Computed values

Compound; Symmetry; Case; observed; Functional; Remark; Formation enthalpy [eV/atom]
Mg3Zn2CdO6; P31m; -; -; DFT-r2SCAN; -; -2.17
CuS₂; Pa-3, No. 205; -; -; PET-OMat-S (machine-learned potential); -; -0.10
In₃Sc₄YN₈; Pm, No. 6; -; -; DFT-PBE; doubtful: it includes the strain energy of another functional's geometry; -1.01
ordered Mg₀.₂₅Zn₀.₇₅Te; I-42m, No. 121; -; -; DFT-PBE; doubtful: it includes the strain energy of another functional's geometry; -0.54
TiOCl; Pmmn; sheet, 1 layer; -; rVV10; -; -2.46
SnPS₃; R-3, No. 148; -; -; PET-OMAD-S (machine-learned potential); doubtful: it includes the strain energy of another functional's geometry; -0.34
CoLiF₄; P2₁/c, No. 14; -; -; WC; "not the ground state; doubtful: it includes the strain energy of another functional's geometry"; -2.18
α-quartz SiO₂; -; -; formation enthalpy -910.6 kJ/mol (298.15 K, CODATA key value); r2SCAN+rVV10; doubtful: it includes the strain energy of another functional's geometry; -3.07
ordered Hf₀.₂₅Ti₀.₇₅; P6₃/mmc, No. 194; -; -; DFT-r2SCAN; -; 0.02
AgTe₂Se; I4/mmm, No. 139; -; -; WC; doubtful: it includes the strain energy of another functional's geometry; -0.03
ordered Mg₀.₄Zn₀.₆O; I-4m2, No. 119; -; -; DFT-PBEsol; -; -1.96
YPtSb; F-43m; -; -; DFT-PBE; doubtful: it includes the strain energy of another functional's geometry; -1.21
Sc3In2N5; C2/m; -; -; DFT-PBE; doubtful: it includes the strain energy of another functional's geometry; -0.98
ordered Al₁.₅Ga₀.₅O₃; R3, No. 146; -; -; DFT-PBE; doubtful: it includes the strain energy of another functional's geometry; -2.67
ordered Cd₀.₆Hg₀.₂Mg₀.₂Se; Cm, No. 8; -; -; DFT-PBEsol; -; -0.62
Ta₂Zr₃C₅; R-3m, No. 166; -; -; DFT-r2SCAN; doubtful: it includes the strain energy of another functional's geometry; -0.98
InAlS3; Cc; -; -; DFT-r2SCAN; -; -0.99
TiSnS4; P2/m; -; -; PET-OMAD-S (machine-learned potential); doubtful: it includes the strain energy of another functional's geometry; -0.83
ScLuGeSiO₇; P1, No. 1; -; -; DFT-PBEsol; -; -2.97
Nb₂TaN₃; R32, No. 155; -; -; RPBE; doubtful: it includes the strain energy of another functional's geometry; -0.97
Ba₂PCl; R-3m, No. 166; -; -; DFT-PBEsol; -; -1.71
InSb3Te6; Pm; -; -; PBE+D3(BJ); -; -0.16
ordered W₀.₅Mo₀.₅N; Pmm2, No. 25; -; -; AM05; doubtful: it includes the strain energy of another functional's geometry; -0.54
NiCoSi₂; P2₁, No. 4; -; -; PET-OMat-S (machine-learned potential); -; -0.52
Co₄Fe₃MnP₄; Pm, No. 6; -; -; SevenNet-l3i5 (machine-learned potential); -; -0.59
ZnCdGeO₄; Pmma, No. 51; -; -; DFT-PBEsol; -; -1.46
Ge₅Sn₂C₅; Pm, No. 6; -; -; PET-OMat-S (machine-learned potential); -; 0.69
TaZrO₄; I4₁md, No. 109; -; -; SevenNet-0 (machine-learned potential); -; -2.97
Al2SeS; Pmn21; -; -; DFT (LDA); doubtful: it includes the strain energy of another functional's geometry; -0.74
Ag₅Sr; P6/mmm, No. 191; -; -; DFT-PBE; -; -0.20
SnCdP₂; P3m1, No. 156; -; SnCdP2 (I-42d): formation enthalpy -0.233 eV/atom; DFT-PBEsol; -; -0.01
InScLi₂O₄; I-4m2, No. 119; -; -; SevenNet-0 (machine-learned potential); -; -2.37